Mg₃MoO₆ (R3) was studied in G0W0@r²SCAN, where its computed QP gap at the G0W0 level equals 4.50 eV. Measurements on PbBiO2Cl (Cmcm) find an optical gap of 2.45 eV (at an unstated temperature, by diffuse reflectance, on a powder). PbBiO2Cl (Cmcm) was studied in G0W0@r²SCAN, where its computed QP gap at the G0W0 level equals 3.49 eV.